DFT results

orthorhombic sodium germanate in No. 36, at 5 GPa
functional: r2SCAN meta-GGA
calculated smallest direct gap: 4.170 eV

monoclinic NbWTi2O8 in No. 8
functional: r2SCAN meta-GGA
volume: 12 Å³ per atom

diamond (carbon), under uniaxial strain of -3% in the [001] direction
functional: MACE-MPA-0 (machine-learned potential)
volume: 6 Å³ per atom
lab value: unstrained C (Fd-3m): volume = 5.67 Å³/atom (323 K, diffraction)

cubic zirconium nitride fluoride in No. 216
functional: DFT (PBEsol)
lowest optical phonon at the zone centre (negative if imaginary): 258.7 cm⁻¹
mean electronic relative permittivity: 6.832
long-wavelength refractive index (mean over directions): 2.614
birefringence (extraordinary less ordinary index): 0.000

ZrNBr, sheet
functional: r2SCAN+rVV10
electron affinity: 4.4 eV

double perovskite MgLa2TiO6, at 9 GPa
functional: DFT (PBE)
hole mass (harmonic mean over directions): 1.142 m_e

rhombohedral Sc4YN5 in No. 166
functional: PET-OMAD-S (machine-learned potential)
shear modulus (Hill average): 154.5 GPa
Young's modulus (Hill average): 366.1 GPa
elastic constant C11: 396.6 GPa
elastic constant C12: 93.61 GPa
elastic constant C13: 88.66 GPa
elastic constant C33: 406.8 GPa

NiCo3Si8 in Cmmm
functional: DFT (PBE)
longest distance from Co to its first shell of neighbours: 2.328 Å